Simulation summary

When CuAsS (Pnma) is measured, the volume is 19.37 Å³/atom (diffraction). With DFT-HSE06, we obtain for lautite (CuAsS) (Pnma) a V/N of 20 A^3/atom.

With MACE-MPA-0 (machine-learned potential), we obtain for ZrCo2P2 (P-3m1) (at 3 GPa) a V/N of 14 A^3/atom.

Calculations on La2ZnSi (Fm-3m) with DFT-PBEsol yield a V/N of 25 A^3/atom.

With r2SCAN-L, we obtain for TaMo (Fd-3m) a V/N of 17 A^3/atom.